Task: estimate the GGA-PBEsol result for a (010) slab of iridium pernitride (P21/c, No. 14) (9.8 Å film).
Answer: work function 4.9 eV

Task: estimate the r²SCAN+SOC result for Au2CuTa (P4mm, No. 99).
Answer: density of states within about 0.2 eV of the Fermi level 0.587 states/eV per atom and mean Fermi velocity 4.853 10⁵ m/s

Task: estimate the GGA-PBEsol result for Al3Fe6Hf2Zr (Immm, No. 71).
Answer: energy of mixing from HfFe2Al and ZrFe2Al in the Fm-3m structure 0.128 meV/atom, Poisson's ratio (Hill average) 0.269, longitudinal speed of sound in a polycrystal 5.939 km/s, transverse speed of sound in a polycrystal 3.340 km/s and elastic Debye temperature 467.7 K

Q: What does SevenNet-l3i5 (machine-learned potential) give for Mg4MnPd5 (P4/mmm, No. 123) (remark: not the ground state)?
A: The formation energy is -0.6 eV/atom.

Q: What does r²SCAN give for a neutral Ta vacancy in Pd9Ta2V (P4/mmm, No. 123) (24-atom cell) (remark: not the ground state)?
A: The spin polarisation near the Fermi level is 39.76 %, the net spin moment of the cell is 3.445 μB and the largest spin moment on one atom is 2.031 μB.

Q: What does GGA-PBEsol give for a (001) slab of NiPdY4 (C2/c, No. 15) (7.7 Å film)?
A: The work function is 3.2 eV.

Q: What does GGA-PBEsol give for LaPtSb (P63mc, No. 186)?
A: The lattice constant a is 4.557 Å and the lattice constant c is 8.167 Å.
In the lab, LaPtSb (P63mc) shows a = 4.56, c = 8.287 Å (film, 40 nm, X-ray diffraction).

Q: What does HSE give for a (11-20) slab of AgLa2Si3 (P-6m2, No. 187) (6.3 Å film) (remark: doubtful: it includes the strain energy of another functional's geometry)?
A: The surface energy is 1.1 J/m2.

Task: estimate the PET-OMat-S (machine-learned potential) result for As2Cu2PSbSn2 (P1, No. 1).
Answer: shear modulus (Hill average) 14.37 GPa, Young's modulus (Hill average) 39.83 GPa, highest zone-centre vibration of the computed cell 317.9 cm⁻¹, energy of mixing from Cu2Sn2P3Sb and Cu2Sn2As3Sb in the C2 structure -2.443 meV/atom, Poisson's ratio (Hill average) 0.386 and longitudinal speed of sound in a polycrystal 3.745 km/s

Task: estimate the PET-OMat-S (machine-learned potential) result for AgInHfS3 (Cmcm).
Answer: shear modulus (Hill average) 23.31 GPa, Young's modulus (Hill average) 59.98 GPa, Poisson's ratio (Hill average) 0.287, longitudinal speed of sound in a polycrystal 3.675 km/s, transverse speed of sound in a polycrystal 2.010 km/s and elastic Debye temperature 231.8 K

Task: estimate the PBEsol+D3(BJ) result for a neutral N vacancy (site 1 of 5) in As3In8N5 (P3m1, No. 156) (48-atom cell, from the pure elements) (remark: doubtful: it includes the strain energy of another functional's geometry).
Answer: formation energy 0.3 eV

Task: estimate the GGA-PBEsol result for Zr substituting for Ti in AlTaTiW (F-43m, No. 216) (1 in 8).
Answer: density of states within about 0.4 eV of the Fermi level 0.630 states/eV per atom

Q: What does GGA-PBEsol give for neutral Kr at an interstitial site in BaMg2MnSe4 (Cmcm, No. 63) (32-atom cell)?
A: The net spin moment of the cell is 0.000 μB and the largest spin moment on one atom is 4.011 μB.

Q: What does GGA-PBEsol give for Co3NiPt3 (R3m, No. 160)?
A: The volume is 13 Å³/atom.

Task: estimate the PET-OMat-S (machine-learned potential) result for CdCl6CsSc (P312, No. 149).
Answer: volume 35 Å³/atom

Task: estimate the r²SCAN+SOC result for a (11-20) slab of CN3Nb3Zr (P3m1, No. 156) (6.1 Å film).
Answer: work function 3.9 eV

Task: estimate the HSE result for a (100) slab of Mg4ScSe5 (I4/mmm, No. 139) (3.8 Å film).
Answer: work function 3.1 eV

Task: estimate the r²SCAN+rVV10 result for a (010) slab of FeSi2Ti2 (C2/m, No. 12) (3.7 Å film) (remark: doubtful: it includes the strain energy of another functional's geometry).
Answer: surface energy 2.7 J/m2

Q: What does vdW-DF-cx give for a (110) slab of Ag2F8PdSn (P-1, No. 2) (7.5 Å film)?
A: The electron affinity is 5.6 eV.

Q: What does LC-ωPBE give for 8H-SiC (P63mc)?
A: The calculated widest gap near the Fermi level is 7.596 eV and the calculated gap between filled and empty levels is 7.596 eV.
As measured, it has a band gap of 2.86 eV (8H, indirect, exciton gap).

Task: estimate the GGA-PBEsol result for RhPS (P213).
Answer: volume 15 Å³/atom

Task: estimate the GGA-PBEsol result for S substituting for P (site 1 of 2) in TiP-type zirconium monophosphide (1 in 16).
Answer: density of states within about 0.4 eV of the Fermi level 0.308 states/eV per atom

Q: What does r²SCAN give for a (100) slab of Co2CrFe (I-4m2, No. 119) (3.5 Å film)?
A: The density of states within about 0.2 eV of the Fermi level is 0.794 states/eV per atom, the spin polarisation near the Fermi level is -23.93 % and the largest spin moment on one atom is 3.693 μB.

Task: estimate the GGA-PBEsol result for LaPdPt2Si2 (P-3m1, No. 164).
Answer: volume 18 Å³/atom

Q: What does PBEsol+SOC give for a (001) film of Cr2ZrS4 (about 11 Å thick (on the ordered crystal's own axes))?
A: The work function is 4.5 eV.

Q: What does HSE give for MgSr2Zn (R3m, No. 160) (remark: doubtful: it includes the strain energy of another functional's geometry)?
A: The formation energy is 0.0 eV/atom.

Q: What does LDA give for CsSb2TlZn2 (P-3m1, No. 164)?
A: The hole mass (harmonic mean over directions) is 0.327 m_e.

Q: What does HISS give for a (100) slab of AuCaGa2Pd (P4/nmm, No. 129) (8.4 Å film)?
A: The work function is 3.9 eV.

Task: estimate the PET-MAD-S 1.6 (machine-learned potential) result for Ge substituting for Se (site 1 of 4) in 4H(a)-tantalum diselenide (1 in 24) (remark: doubtful: it includes the strain energy of another functional's geometry).
Answer: substitution energy 2.7 eV

Task: estimate the r²SCAN result for Pd16ScZr (C2/m, No. 12).
Answer: volume 15 Å³/atom

Q: What does r²SCAN give for a neutral F interstitial in BaOsCoO6 (P312) (27-atom cell)?
A: The calculated widest gap near the Fermi level is 0.290 eV and the calculated gap between filled and empty levels is 0.000 eV.

Task: estimate the r²SCAN+D3(BJ) result for neutral antisite In on the Sb sublattice (site 1 of 2) in InSb4Te7 (P-3m1, No. 164) (36-atom cell).
Answer: density of states within about 0.4 eV of the Fermi level 0.218 states/eV per atom